DFT results

| compound | space group | functional | formation energy from the elements [eV/atom] | experiment |
|---|---|---|---|---|
| CsH | Pm-3m | r2SCAN+rVV10 | -0.30 | CsH (Fm-3m): formation enthalpy -54.21 kJ/mol (powder, tabulated standard enthalpy of formation) |
| TaRuAgO5 | P3, No. 143 | DFT-r2SCAN | -1.76 | - |
| La2V5Sb3 | Amm2 | r2SCAN+rVV10 | -0.68 | - |
| PtPd4IrFe6 | P4/mmm, No. 123 | DFT-r2SCAN | -0.14 | - |
| Al3NTe3 | P63/m | r2SCAN+rVV10 | -0.74 | - |
| RuAu2Te3 | C2/c, No. 15 | r2SCAN+rVV10 | -0.17 | - |
| Au2Mo4Ca | Cmmm, No. 65 | DFT-r2SCAN | -0.26 | - |
| RuSnPd2Te6 | P2/m, No. 10 | r2SCAN+rVV10 | -0.34 | - |
| TiNpMgO6 | P42nm, No. 102 | DFT-r2SCAN | -3.12 | - |
| AlScZnMgS5 | P3m1, No. 156 | optB86b-vdW | -1.37 | - |
| Zr2Ba5P3 | P3m1, No. 156 | DFT-r2SCAN | -0.86 | - |
| Pt6VHf | Fm-3m, No. 225 | DFT-r2SCAN | -0.82 | - |
| GaIn2MnTi4 | P4/mmm, No. 123 | DFT-r2SCAN | -0.32 | - |
| Ti7Mn2Cu3O2 | Imma | DFT-r2SCAN | -0.92 | - |
| GaLuO | P21/c, No. 14 | DFT-r2SCAN | -2.27 | - |
| Be2VP2O8 | P-3, No. 147 | r2SCAN+U | -2.71 | - |